Simulation summary

According to r2SCAN+rVV10, polar orthorhombic (Pca21) ZrO2 with N on 3.12% of the anion sites and compensating vacancies on 1.56% of the O sites ((111) film at 0% biaxial strain, Zr32O61N2 cell) (remark: not checked against measurements) has a cell parameter a of 5.266 Å, a b of 5.072 Å and a c of 5.097 Å. According to DFT-LDA, Al0.67Sc0.33N (zinc blende, compensating vacancies: 2.08% of cation sites, 2.08% of N sites) (0 GPa, Al31Sc16N47 quasirandom supercell, single configuration) has a cell parameter a of 4.502 Å. At the DFT-LDA level, layered hexagonal phase of Al0.67Sc0.33N with titanium on 12.5% of the cation sites and a compensating cation-vacancy concentration of 4.17% of those sites, constrained to stay flat (0 GPa, Al24Sc16Ti6N48 quasirandom supercell, single configuration) (remark: not checked against measurements) shows a cell parameter a of 3.442 Å and a c of 4.231 Å. According to DFT-LDA, the polar Pca2₁ phase of HfO2 with 6.25 cat.% Sc and compensating vacancies on 1.56% of O sites ((001) thin film under +2% biaxial strain, one quasirandom Hf30Sc2O63 supercell) (remark: not checked against measurements) has a cell parameter a of 5.278 Å, a b of 5.076 Å and a c of 4.945 Å. At the HSE level, the polar Pca2₁ phase of Hf0.5Zr0.5O2 with 3.12 cat.% Be and compensating vacancies on 1.56% of O sites (0 GPa, Zr16Hf15BeO63 quasirandom supercell, single configuration) (remark: not checked against measurements) shows a cell parameter a of 5.252 Å, a b of 5.044 Å and a c of 5.090 Å. At the r2SCAN+rVV10 level, Gd-substituted Al0.75Sc0.25N in the layered hexagonal phase, kept flat, with Gd at 16.7% cation-site occupancy (0 GPa, Al28Sc12Gd8N48 quasirandom supercell, single configuration) (remark: not checked against measurements) shows a cell parameter a of 3.516 Å and a c of 4.478 Å. At the GGA-PBEsol level, rock-salt MgO ((111) film at +1% biaxial strain, space group R-3m, pseudocubic axes a ≤ b ≤ c) (remark: not checked against measurements) shows a lattice parameter along the a axis of 4.234 Å, a lattice constant b of 4.234 Å, a lattice constant c of 4.234 Å, a cell volume per formula unit of 18.97 Å³ and a max. cell-angle deviation from 90° of 0.5 deg. According to HSE, polar orthorhombic (Pca21) HfO2 with Ti on 6.25% of the cation sites (0 GPa, Hf30Ti2O64 quasirandom supercell, single configuration) (remark: not checked against measurements) has a cell parameter a of 5.246 Å, a b of 5.015 Å and a c of 5.049 Å. According to r2SCAN+rVV10, zinc blende GaN co-doped with 4.17% Ca and 2.08% Nb on the cation sites (0 GPa, Ga45Ca2NbN48 quasirandom supercell, single configuration) (remark: not checked against measurements) has a cell parameter a of 4.528 Å. At the r²SCAN level, Ba2Bi3 intermetallic (Immm) (cell setting with a < b < c) (remark: without dispersion, so weakly bound layers or chains may lie too far apart) shows a unit-cell edge length a of 4.827 Å, a lattice constant b of 7.959 Å and a lattice constant c of 10.245 Å. In experiments on Ba2Bi3 (Immm), a = 4.819, b = 7.989, c = 9.982 Å (293 K, diffraction, on the paper's own axes). According to r2SCAN+rVV10, rocksalt Al0.75Sc0.25N co-doped with 4.17% Zn on the cation sublattice and 4.17% O on the anion sublattice (0 GPa, Al34Sc12Zn2N46O2 quasirandom supercell, single configuration) (remark: not checked against measurements) has a cell parameter a of 4.181 Å. According to GGA-PBEsol, Sr-Zr co-doped wurtzite AlN with 25% Sr and 25% Zr on the cation sites (0 GPa, Al24Sr12Zr12N48 quasirandom supercell, single configuration) (remark: not checked against measurements) has a cell parameter a of 3.467 Å and a c of 5.237 Å. At the r²SCAN level, ZrNi2Al5 intermetallic (I4/mmm) shows a unit-cell edge length a of 3.9973 Å and a lattice constant c of 14.4872 Å. Experiment gives it a = 4.023 Å (tetragonal). At the r2SCAN+rVV10 level, AlN:Mg,Hf (8.33 and 8.33 cat%, respectively), layered hexagonal structure with the layers fixed flat (0 GPa, Al40Mg4Hf4N48 quasirandom supercell, single configuration) (remark: not checked against measurements) shows a cell parameter a of 3.347 Å and a c of 4.222 Å. According to GGA-PBEsol, PbTiO3 in its perovskite form (film orientation (001), biaxial strain +2%, space group Amm2 (No. 38), pseudocubic frame with a ≤ b) (remark: not checked against measurements) has a lattice parameter along the a axis of 4.071 Å, a lattice constant b of 4.071 Å, a lattice constant c of 3.826 Å, a cell volume per formula unit of 63.39 Å³ and an average cation–anion–cation bond angle between linked octahedra of 165.0 deg. According to DFT-LDA, CaZrO3 in its perovskite form ((001) film, +2% epitaxial strain, P21/m structure, pseudocubic cell with a ≤ b) (remark: not checked against measurements) has a lattice parameter along the a axis of 4.033 Å, a lattice constant b of 4.033 Å, a lattice constant c of 3.908 Å, a cell volume per formula unit of 63.53 Å³, an average cation–anion–cation bond angle between linked octahedra of 144.7 deg and a max. cell-angle deviation from 90° of 2.2 deg. At the GGA-PBEsol level, layered hexagonal (held flat) AlN with Zn on 12.5% of the cation sites and Zr on 12.5% of the cation sites (stress-free, one quasi-random Al36Zn6Zr6N48 cell) (remark: not checked against measurements) shows a cell parameter a of 3.373 Å and a c of 4.306 Å. According to GGA-PBEsol, (Mg, O)-codoped zb-Al0.67Sc0.33N (Mg on 2.08% of cation sites, O on 2.08% of anion sites) (0 GPa, Al31Sc16MgN47O quasirandom supercell, single configuration) (remark: not checked against measurements) has a cell parameter a of 4.537 Å. At the r2SCAN+rVV10 level, rutile TiO2 ((101) film strained 50% of the way to the lattice of RhO2, space group P21/c, the ideal rutile cell's axes) (remark: not checked against measurements) shows a lattice parameter along the a axis of 4.593 Å, a lattice constant b of 4.528 Å, a lattice constant c of 2.956 Å, a cell volume per formula unit of 30.74 Å³ and a max. cell-angle deviation from 90° of 0.5 deg. At the HSE level, Gd-doped wurtzite Al0.83Sc0.17N with Gd on 4.17% of cation sites (0 GPa, Al38Sc8Gd2N48 quasirandom supercell, single configuration) (remark: not checked against measurements) shows a cell parameter a of 3.211 Å and a c of 5.038 Å. At the GGA-PBEsol level, (Er, F) co-doped rutile TiO2 with 1 Er replacing Ti and 1 F replacing O in 8 formula units (lowest-energy configuration found, relaxed to zero stress, space group Cm, parent rutile axes with a ≤ b) (remark: not checked against measurements) shows a lattice parameter along the a axis of 4.689 Å, a lattice constant b of 4.689 Å, a lattice constant c of 3.007 Å, a cell volume per formula unit of 33.02 Å³ and a max. cell-angle deviation from 90° of 2.8 deg. According to r2SCAN+rVV10, polar orthorhombic (Pca21) Hf0.5Zr0.5O2 with Ce on 6.25% of the cation sites ((111) thin film under -3% biaxial strain, one quasirandom Hf15Zr15Ce2O64 supercell) (remark: not checked against measurements) has a cell parameter a of 5.193 Å, a b of 5.023 Å and a c of 5.054 Å. At the HSE level, Y-doped wurtzite GaN with Y on 33.3% of cation sites (0 GPa, Ga32Y16N48 quasirandom supercell, single configuration) (remark: not checked against measurements) shows a cell parameter a of 3.404 Å and a c of 5.303 Å. At the GGA-PBEsol level, the polar Pca2₁ phase of ZrO2 with 3.12 cat.% Ca and compensating vacancies on 1.56% of O sites ((001) thin film under 0% biaxial strain, one quasirandom Zr31CaO63 supercell) (remark: not checked against measurements) shows a cell parameter a of 5.259 Å, a b of 5.055 Å and a c of 5.090 Å.